Formula & Space group & System & Method & Remark & Result & experiment \\
\hline
Al$_{2}$SnTe & I-42d, No. 122 & - & r2SCAN & - & cell volume per atom 30.3 A^3/atom & - \\
NiSn6Bi & C2/m & (110) surface, 10.3 Å film & HISS & - & E$_{vac}$ − E$_{F}$ 4.35 eV & - \\
NiAs-type aluminum arsenide & P6$_{3}$/mmc, No. 194 & oxygen on the arsenic site, 1/18 substitution & r²SCAN+rVV10 & - & N(E) within ~0.4 eV of E$_{F}$ 0.124 states/eV per atom & - \\
CdO & - & (110) film, about 11 Å thick & PBEsol & - & EA 4.81 eV & - \\
(100)-oriented Cd$_{5}$HgTe$_{6}$ surface & C2, No. 5 & 20.7 Å thick film & Stillinger-Weber (force field) & - & surface energy γ 0.59 J/m² & - \\
(001)-oriented Ir$_{2}$Si surface & Pnma, No. 62 & 7.6 Å thick film & LDA & - & N(E) within ~0.2 eV of E$_{F}$ 0.659 states/eV per atom & - \\
langasite-type La$_{3}$Ga$_{5}$SnO$_{14}$ & - & - & HSE06 & - & computed largest gap near E$_{F}$ 5.194 eV; computed energy gap between occupied and unoccupied states 5.194 eV & band gap 4.6 eV (langasite family) \\
LaAlTaNbO8 & P2 & - & HSE12 & doubtful: it includes the strain energy of another functional's geometry & mixing energy relative to LaAlTa$_{2}$O$_{8}$ and LaAlNb$_{2}$O$_{8}$ in the P2 structure -2.335 meV per atom & - \\
BaSrIn4P4 & P2/m & - & r2SCAN & - & theoretical density 4.912 g/cc; mean NN distance 2.742 Å; unit-cell parameter a 7.215 Å; lattice constant b 4.166 Å; c 9.401 Å; conventional unit-cell parameter β 104.8 ° & - \\
Sr$_{5}$CaO$_{6}$ & C2/m, No. 12 & sulfur on the oxygen site (site 2 of 2), 1/24 substitution & GW (G0W0 from r²SCAN) & - & computed largest gap near E$_{F}$ 4.737 eV; computed energy gap between occupied and unoccupied states 4.737 eV & - \\
La2ScTe2S2 & I4/mmm & (100) surface, 11.9 Å film & MS-PBEl & - & E$_{vac}$ − E$_{F}$ 2.89 eV & - \\
Mg$_{2}$CdZn$_{3}$S$_{6}$ & Cm, No. 8 & neutral cadmium interstitial, 24-atom host supercell, chemical potentials taken from the elemental phases & AM05 & - & energy of formation 2.86 eV & - \\
RbSbO2 & C2/c & neutral Cu interstitial, 32-atom cell & PBE0 & - & computed largest gap near E$_{F}$ 1.886 eV; computed energy gap between occupied and unoccupied states 1.649 eV; M$_{tot}$ per cell 1 μ_B; highest spin moment of any atom 0.062 μ_B & - \\
(100)-oriented PtPd$_{6}$Au$_{2}$ surface & C2/m, No. 12 & 8.3 Å thick film & SCAN+rVV10 & doubtful: it includes the strain energy of another functional's geometry & surface energy γ 1.96 J/m² & - \\
Ga4Al4PAs7 & R3 & neutral Ga vacancy (site 1 of 2), 32-atom cell, from the pure elements & PBEsol & - & energy of formation 2.68 eV & - \\
Ta2W3Mo2 & C2/m & Ti substituting for Ta, 1 in 8 & HSE06 & doubtful: it includes the strain energy of another functional's geometry & substitutional energy 0.30 eV & - \\
In$_{2}$Sn$_{2}$BiSb & P-4m2, No. 115 & - & PET-OMat-S (machine-learned potential) & - & cell volume per atom 34.4 A^3/atom & - \\
Ir$_{8}$Rh$_{2}$Co & C2/m, No. 12 & - & HISS & - & computed band gap 0.00 eV & - \\
Ba$_{2}$SrB$_{2}$O$_{6}$ & C2/m, No. 12 & - & r2SCAN & - & computed largest gap near E$_{F}$ 4.241 eV; computed energy gap between occupied and unoccupied states 4.241 eV & - \\
YCuTe$_{2}$ & P2/m, No. 10 & arsenic on the tellurium site (next to 2 Cu), 1/16 substitution & HSE06 & - & computed largest gap near E$_{F}$ 0.814 eV; computed energy gap between occupied and unoccupied states 0.000 eV & undoped YCuTe2 (low-temperature trigonal, P-3m1): band gap 0.6 eV (ceramic) \\
BaZnOS & Pca21 & - & vdW-DF3-opt1 & - & computed band gap 1.70 eV & BaZnOS (Cmcm): band gap 3.9 eV (powder, diffuse reflectance) \\
SrFe2P4 & I4/mmm & - & OFR2 & - & N(E) within ~0.4 eV of E$_{F}$ 0.559 states/eV per atom & - \\
Mn$_{2}$VS$_{4}$ & C2/m, No. 12 & - & HSE06 & - & computed band gap 0.00 eV & - \\
ScAg2Zn & P4mm & (110) surface, 4.7 Å film & r2SCAN & - & N(E) within ~0.2 eV of E$_{F}$ 0.807 states/eV per atom & - \\